Calculated properties

Calculations on RuTaLiSi (F-43m, #216) with MS2 yield a volume of 13.5 Å³/atom.

Calculations on Ni2ZnSi2 (I4/mmm, #139) with SCAN (remark: doubtful: it includes the strain energy of another functional's geometry) yield a formation energy of -0.11 eV/atom.

Calculations on Ga2Pd2ScLa (P-3m1, #164) with MACE-MPA-0 (machine-learned potential) (remark: without LO-TO splitting) yield a highest zone-center phonon of 197 cm-1.

With r²SCAN, we obtain for zinc-blende mercuric selenide (-1.5% axial strain in the [111] direction) (remark: without LO-TO splitting) a highest zone-center phonon of 117 cm-1. As measured, unstrained HgSe (F-43m) has a highest zone-centre phonon of 132 cm⁻¹ (far-infrared reflectivity).